Simulation summary

1. TaC (space group P63mc): DFT (PBEsol) V/N 13.8 A^3/atom; vs measured: TaC (Fm-3m): volume = 11.04 Å³/atom (diffraction)
2. Ba2ZrTiO6 (space group P4/mmm), started as Pmm2: DFT (PBE) V/N 14.1 A^3/atom
3. Ca₂Mn₂N (space group #123), -0.5% isotropic strain within the (001) plane: CHGNet 0.3.0 (machine-learned potential) V/N 19.3 A^3/atom
4. HfZr₂CN₂ (space group #5), uniaxially strained by +2.4% along [010]: PET-OMat-S (machine-learned potential) V/N 12.4 A^3/atom
5. MnIrGa2 (space group P4/mmm), -0.5% uniaxial strain along [100]: PET-OMat-S (machine-learned potential) V/N 14.1 A^3/atom
6. TiNb₂N₃ (space group #12), C2/m configuration: PET-MAD-S 1.6 (machine-learned potential) V/N 10.3 A^3/atom
7. ordered InP₀.₅As₀.₅ (space group #156): DFT (PBE) V/N 28.0 A^3/atom
8. MgAl (space group #166): optB88-vdW V/N 19.9 A^3/atom